Calculated properties

Formula & Symmetry & Method & Cell volume per atom [Å³/atom] & experiment \\
\hline
IrPdB & Fdd2 & r2SCAN & 12.4 & volume 12.26 Å³/atom (diffraction) \\
YNb2Si2C & P4/mmm & r²SCAN+rVV10 & 16.9 & - \\
ZrO₂ (zirconium oxide) & Pnma & r²SCAN+rVV10 & 11.8 & ZrO2 (P21/c): volume 11.70 Å³/atom (diffraction) \\
AgBiI₄ (silver tetraiodobismuthate) & Imma & r²SCAN+rVV10 & 38.0 & - \\
Ti₂Re & P-3m1 & PBE & 15.8 & - \\
ScNb3S8 & P-3m1 & r2SCAN & 21.1 & - \\
YGaTe2 & R-3m & r²SCAN+rVV10 & 30.7 & - \\
Li₃Se & P6₃/m & r2SCAN & 17.1 & - \\